Q: What does r2SCAN give for BaCuBSe3 [P21/c, No. 14]?
A: The volume is 25.7 Å³ per atom.

Task: estimate the r²SCAN+rVV10 result for Cs2MgHgF6 [P-3m1, No. 164].
Answer: volume 19.3 Å³ per atom

Q: What does r²SCAN+U give for NiMn2TcO6 [P21/c]?
A: The volume is 10.3 Å³ per atom.

Task: estimate the r²SCAN+rVV10 result for EuGdAgS3 [C2/m].
Answer: volume 22.9 Å³ per atom

Q: What does LDA give for CrSe [P4/nmm, No. 129]?
A: The volume is 17.5 Å³ per atom.
When CrSe (P63/mmc) is measured, the volume is 17.69 Å³/atom (diffraction).

Q: What does r²SCAN+rVV10 give for Ba2Be(BO3)2 [C2, No. 5] (no spin)?
A: The volume is 14.3 Å³ per atom.

Q: What does HSE06+D3 give for Li4NbS2Cl3 [P-6m2]?
A: The volume is 14.9 Å³ per atom.

Q: What does r²SCAN+U+rVV10 give for KMoCl6 [C2, No. 5]?
A: The volume is 27.9 Å³ per atom.

Task: estimate the PBE result for AgScP2S6 [P-31c, No. 163].
Answer: volume 25.3 Å³ per atom
Measurements on AgScP2S6 (P-31c) find a volume of 21.28 Å³/atom (diffraction).

Task: estimate the r2SCAN result for SrN2 [I4/mmm, No. 139].
Answer: volume 15.1 Å³ per atom

Task: estimate the r²SCAN+rVV10 result for CaAl2Se4 [Ama2, No. 40].
Answer: volume 25.0 Å³ per atom

Task: estimate the r2SCAN result for Th3Ir2AuAl3 [P-62m] (no spin).
Answer: volume 21.3 Å³ per atom

Task: estimate the PBE result for BaGeN2 [Cmce, No. 64].
Answer: volume 17.0 Å³ per atom

Q: What does r²SCAN+U give for CrWO3F3 [R3, No. 146]?
A: The volume is 13.0 Å³ per atom.

Task: estimate the r²SCANh result for Ruddlesden–Popper Sr3Ti2O7 [I4/mmm, No. 139].
Answer: volume 12.8 Å³ per atom
When it is measured, the volume is 12.92 Å³/atom (diffraction).

Task: estimate the r2SCAN result for HgAuF4 [P-1].
Answer: volume 16.1 Å³ per atom